PtNi in R-3m; TPSS; magnetization M 0.52 μ_B/atom; vs experimental value: Ni0.5Pt0.5 (alloy, Fm-3m): saturation moment per atom 0.22 μB (average moment per atom)
L12 Fe3Ga; AM05; magnetization M 1.74 μ_B/atom